Simulation summary

crystal & symmetry & system & functional & remark & result & expt. \\
\hline
Tl4IBr3 & Im-3m & - & r2SCAN+rVV10 & - & density 7.60 g/cm³; formation energy with respect to competing phases 15 meV per atom; cohesion energy 2.80 eV atom⁻¹ & - \\
Sr2CdSi2O7 & P-421m & - & r²SCAN & - & density 4.26 g/cm³; formation energy with respect to competing phases 11 meV per atom; cohesion energy 5.75 eV atom⁻¹ & - \\
CsClF4 & I4/mcm & - & HSE06 & - & magnetic moment per atom 0.00 μB/atom & - \\
Cd6As & P4/mmm & - & r2SCAN+rVV10 & - & magnetic moment per atom 0.00 μB/atom & - \\
potassium trifluorostannate(II) & Imm2, no. 44 & - & r²SCAN & - & low-frequency dielectric constant 14.8 & - \\
wurtzite gallium nitride & - & - & HSE06 & - & calculated band gap Eg 3.25 eV & band gap = 3.39 eV (2H, 300 K) \\
Rb2BiCl3F2 & P21/m, no. 11 & - & HSE06 & - & calculated band gap Eg 5.07 eV & - \\
RaGaBO4 & I-4, no. 82 & - & r²SCAN & - & E_f -2.45 eV atom⁻¹ & - \\
K2Pd2In & P21/m, no. 11 & - & r²SCAN & - & density 3.53 g/cm³; formation energy with respect to competing phases 49 meV per atom; cohesion energy 2.75 eV atom⁻¹; density of states at the Fermi energy 0.47 per eV per atom & - \\
TiTa2O7 & Cm, no. 8 & - & r²SCAN & - & E_f -3.15 eV atom⁻¹ & - \\
La2ZnO4 & I4/mmm & - & r²SCAN & - & calculated band gap Eg 1.05 eV & - \\
ThO2 & Pnma & - & r²SCAN & without LO-TO splitting & highest-frequency Γ mode without LO–TO splitting 602 cm-1 & ThO2 (Fm-3m): highest zone-centre phonon = 465.7 cm⁻¹ (Raman) \\
YMgTl & P-62m & - & r2SCAN+rVV10 & - & magnetic moment per atom 0.00 μB/atom & - \\
B2 TiOs & Pm-3m, no. 221 & - & r²SCAN & - & electrical resistivity at 300 K 4.2 μΩ-cm & - \\
ThZrF8 & P-4 & temperature: 300 & self-consistent phonons (a learned potential corrected by r2SCAN, on DFT's structure as the potential relaxed it when warm) & - & SCPH lowest static phonon frequency of the superlattice at 300 K with an interatomic potential corrected to the r2SCAN level 54 cm-1; static frequency of the softest cell-doubling mode at 300 K (SCPH, r2SCAN-corrected potential) 70 cm-1; static frequency of the lowest Γ-point optical phonon at 300 K from SCPH with an r2SCAN-corrected potential 81 cm-1; anharmonicity measure σ at 300 K from SCPH with an r2SCAN-corrected potential 0.25; V(300 K) from SCPH with an ML potential corrected to r²SCAN 12.68 Å³ per atom; SCPH phonon free energy at 300 K using a machine-learned potential corrected to r2SCAN 17.0 meV per atom & - \\
K2MnP2 & Ibam, no. 72 & - & r²SCAN & - & E_f -0.52 eV atom⁻¹ & - \\